{"formula": "CdHgTe2", "sg": "P-4m2", "case": "-1% biaxial strain in the (100) plane", "xc": "DFT (r2SCAN)", "calculated smallest direct gap [eV]": 0.333}
{"formula": "InAlN2", "sg": "P3m1", "case": "+1.5% uniaxial strain along [0001]", "xc": "PBE0@PBE", "calculated smallest direct gap [eV]": 2.263, "experiment": "Al0.5In0.5N (alloy, wurtzite, P63mc): optical gap 2.56 eV (film, sputtered on sapphire, degenerate n-type 10^20-10^21 cm-3, Burstein-Moss shifted)"}
{"formula": "Mg5Cd3S8", "sg": "P222", "case": "-0.5% uniaxial strain along [100]", "xc": "HSE06@PBE", "calculated smallest direct gap [eV]": 3.420}
{"formula": "c-ZrO2", "xc": "hybrid DFT (HSE06)", "calculated smallest direct gap [eV]": 5.472, "experiment": "ZrO2 (monoclinic, P21/c): smallest direct gap 5.3 eV (electron energy loss spectroscopy)"}
{"formula": "vacancy-ordered double perovskite Rb2TeCl6", "xc": "RPBE", "calculated smallest direct gap [eV]": 2.875}
{"formula": "Pb3Ti2SnO9", "sg": "Cm", "xc": "HSEsol", "calculated smallest direct gap [eV]": 3.337}
{"formula": "GeBi2Sb2Te7", "sg": "P3m1", "xc": "MS2", "calculated smallest direct gap [eV]": 0.302}
{"formula": "Al4PAs2Sb", "sg": "R3m", "case": "+1% uniaxial strain along [0001], other dimensions held", "xc": "DFT (LDA)", "calculated smallest direct gap [eV]": 0.579}